Calculated properties

Task: estimate the r2SCAN meta-GGA result for BaTiW29Al4Ge2B32 in Cm.
Answer: volume 11.3 Å³ per atom

Task: estimate the an optimally tuned hybrid (PBE-based) result for BiSc2SbO8 in P2/c.
Answer: tuned share of exact exchange at short range 27.3 % and spread of the Wannier function that it's tuned on 0.95 Å²

Q: What does revTPSS give for Sc3Hf6Ti3AsTe23 in P31m?
A: The net magnetic moment is 0.00 μB per atom.

Q: What does HSE06 hybrid DFT give for CuAlZrSiN4 in Pc?
A: The computed least direct gap is 3.65 eV.

Q: What does r2SCAN meta-GGA give for the (001) face of LaBi2O4I in P4/mmm?
A: The ionization potential is 6.84 eV.

Task: estimate the r2SCAN+rVV10 result for Cs2ZrO3 in Cmme.
Answer: formation energy -2.62 eV per atom

Q: What does DFT (PBEsol) give for the (001) face of Cs2Ni2Cu4P5 in I4/mmm (no spin)?
A: The surface energy is 0.33 J/m².

Task: estimate the r2SCAN meta-GGA result for LiTi4Ta14Re16Bi4 in P4/mmm.
Answer: density 15.68 g/cm³, cohesive energy 7.15 eV/atom and states at Fermi level 0.219 per eV per atom

Task: estimate the HSE06 hybrid DFT result for defect chalcopyrite CdIn2Te4 in I-4.
Answer: computed band gap 1.67 eV
In the lab, it shows a band gap of 1.26 eV.

Q: What does HSE06 hybrid DFT give for defect chalcopyrite MgGa2Se4?
A: The computed least direct gap is 2.91 eV and the computed band gap with spin-orbit coupling is 2.77 eV.
In the lab, MgGa2Se4 (I-4) shows a band gap of 2.96 eV (defect chalcopyrite-like, tetragonal, powder, 300 K, UV-Vis-NIR diffuse reflectance).

Task: estimate the r2SCAN meta-GGA result for ThTi2O6 in P-31m.
Answer: density 6.23 g/cm³, energy above competing phases 13 meV/atom and cohesive energy 7.20 eV/atom
When ThTi2O6 (C2/m) is measured, the density is 6.13 g/cm³ (synthetic, calcined hydroxides, X-ray diffraction).

Q: What does HSE06 hybrid DFT give for BN in P-62c?
A: The computed band gap is 5.37 eV.
When BN (phase not stated) is measured, the band gap is 6.0 eV (indirect).

Task: estimate the r2SCAN meta-GGA result for PtSiS in Pca21.
Answer: computed least direct gap 1.91 eV

Task: estimate the HSE06 hybrid DFT result for AcBiAl2O6 in Pmc21.
Answer: volume 11.2 Å³ per atom

Task: estimate the r2SCAN meta-GGA result for HfVO4 in C2/m (remark: the magnetic order is undecided).
Answer: net magnetic moment 0.17 μB per atom

Task: estimate the r2SCAN meta-GGA result for Nb2W3Ir in P4/mmm.
Answer: volume 16.3 Å³ per atom

Task: estimate the r2SCAN meta-GGA result for HgZnF4 in I41/a (no spin).
Answer: computed least direct gap 2.73 eV

Q: What does r2SCAN meta-GGA give for CuAg5 in Cmmm?
A: The formation energy is 0.06 eV per atom.

Q: What does HSE06 hybrid DFT give for KY2CuS4 in Cmcm?
A: The computed least direct gap is 2.05 eV and the computed band gap with spin-orbit coupling is 1.90 eV.

Q: What does r2SCAN meta-GGA give for the (210) face of CaNi8Zn4 in I4/mmm (no spin)?
A: The surface energy is 1.72 J/m².

Q: What does the study of a defect (r2SCAN, along one configuration coordinate) give for P_{S} in AgGaSeS in Cc?
A: The room-temperature width of the acceptor's emission band is 0.21 eV.

Q: What does HSE06, as a correction to r2SCAN+U+rVV10 give for the (010) surface of W5Re2O22 in Cmc21 (remark: the crystal distorts in a learned potential)?
A: The ionisation energy by HSE06 is 9.02 eV and the electron affinity by HSE06 at the most stable face is 6.68 eV.

Task: estimate the r2SCAN+rVV10 result for KTiW3Si8N16 in P-6m2.
Answer: bulk modulus 106 GPa

Q: What does r2SCAN meta-GGA give for GeO2 in I41/amd?
A: The formation energy is -1.74 eV per atom.
When GeO2 (P3121) is measured, the formation enthalpy is -550 kJ/mol (298 K, thermochemical tables).